First-principles data

r2SCAN+rVV10 run on MoK2S4 (Pnma), (010) surface plane finished: surface formation energy = 0.25 J/m2
r2SCAN+rVV10 run on B1 CaPo, (100) surface plane finished: E_vac − E_VBM = 4.67 eV
DFT-r2SCAN run on B (Pnnm) finished: bulk modulus K = 227 GPa; vs experimental value: bulk modulus = 237 GPa (gamma-orthorhombic (B28), powder, in situ X-ray diffraction in diamond anvil cell)
DFT-r2SCAN run on D022-TiGa3 (I4/mmm), (112) surface finished: work function = 4.14 eV
DFT-r2SCAN run on Ir3Fe5 (Cmmm) finished: volumetric mass density = 13.45 g/cc, decomposition energy (negative if stable) = 11 meV atom⁻¹, cohesive energy = 5.76 eV per atom, Fermi-level density of states = 0.30 per eV per atom
r2SCAN+U run on MgCrVP2O8F2 (P-1) finished: net magnetization = 0.00 μB per atom
r2SCANh run on wurtzite LiBr finished: net magnetization = 0.00 μB per atom
DFT-r2SCAN run on PoO2 (Fm-3m) finished: calculated bandgap = 1.95 eV
DFT-r2SCAN run on ZrHf3N (C2/m) finished: net magnetization = 0.00 μB per atom
AMSET (on r2SCAN's bands) run on SnIn2ZnO6 (R3), light: lamp, lifetime: 1, gap: HSE06, bands: semilocal finished: electron mobility in the cell = 300.0 cm²/Vs, hole mobility μ_p in the solar cell = 4.0 cm²/Vs
DFT-r2SCAN run on Sr3SiS4 (Pmmm) finished: bulk modulus K = 55 GPa
DFT-r2SCAN run on WHfO4 (P2/c) finished: volume per atom = 11.9 A^3/atom
DFT-r2SCAN run on α-AlO2H finished: net magnetization = 0.00 μB per atom
DFT-HSE06 run on Ba2SnS4 (P21/c) finished: calculated direct gap E_g^dir = 3.06 eV, volumetric mass density = 4.22 g/cc, decomposition energy (negative if stable) = -8 meV atom⁻¹; vs experimental value: density = 4.24 g/cm³ (α, monoclinic, calculated from lattice parameters, X-ray)
DFT-r2SCAN run on Zr6CoAl2 (P-62m) finished: modulus of rigidity = 58 GPa, tensile modulus = 148 GPa
r2SCAN+rVV10 run on Ta3SiTe6 (Pnma) finished: ΔH_f = -0.45 eV per atom
HSE06 fit to orders run on Cr2SiO4 (Fddd), transition: Néel finished: mean-field Néel temperature T_N from HSE06 energy mapping = 753 K, HSE06 Weiss constant from a fit to ordered spin states = -787 K, magnon bandwidth from HSE06 energy mapping = 50 meV, spin-wave speed c from a spin model fitted to HSE06 energies of magnetic orderings = 17.5 km s⁻¹
DFT-r2SCAN run on Co2TaB2 (I4/mmm), (116) surface plane, no spin finished: work function = 4.49 eV
optB86b-vdW run on Sn3Se4 (R-3m) finished: net magnetization = 0.00 μB per atom
r2SCAN+rVV10 run on δ-AlO3H3 finished: volumetric mass density = 2.80 g/cc, decomposition energy (negative if stable) = -12 meV atom⁻¹, cohesive energy = 4.68 eV per atom; vs experimental value: AlO3H3 (P21/c): cohesive energy = 716.42 kcal/mol (enthalpy of atomisation at 298.15 K); AlO3H3 (gibbsite, P21/c): density = 2.441 g/cm³ (298 K, X-ray density)
r2SCAN+rVV10 run on TeBr2 (P1), (012) surface plane finished: surface formation energy = 0.16 J/m2
GW (G0W0 from r2SCAN) run on Tl2RbGeS3 (C2/m) finished: calculated bandgap = 2.73 eV
DFT-PBEsol run on rhombohedral Cu9S5 finished: volume per atom = 14.3 A^3/atom; vs experimental value: volume = 15.33 Å³/atom (diffraction)
DFT-r2SCAN run on AlCo3Fe5Nb3 (P3m1) finished: net magnetization = 1.16 μB per atom
the RPA on the spins' coupling (on r2SCAN+U's orbitals) run on MnNi3Mg3O8 (R-3m) finished: RPA ferromagnetic stabilization energy = -13 meV per magnetic atom
DFT-r2SCAN run on OsGe2 (C2/m) finished: bulk modulus K = 181 GPa
DFT-r2SCAN run on Ir2Sm2Li (Immm) (remark: 4f moments left out) finished: net magnetization = 0.00 μB per atom
DFT-r2SCAN run on NiHf2P (P21/m), (100) surface plane, no spin finished: surface formation energy = 2.14 J/m2
r2SCAN+rVV10 run on TeSe2 (C2), (310) surface plane finished: surface formation energy = 0.26 J/m2
DFT-r2SCAN run on LiFe6Ge6 (P6/mmm) finished: volume per atom = 13.6 A^3/atom
DFT-r2SCAN run on GaHg2AgS4 (I-42m), (001) surface plane finished: E_vac − E_VBM = 5.69 eV
spin-polarised G0W0 from HSE06 (with PBEsol+U's spin-orbit coupling added) run on MgTi2O4 (I41/a) finished: conduction band edge spin splitting (HSE06+G0W0 with SOC) = 0.00 eV, SOC-corrected G₀W₀ bandgap (HSE06 starting point) = 2.36 eV, HSE06+G0W0+SOC energy of the lowest empty d level relative to the conduction band minimum = 0.00 eV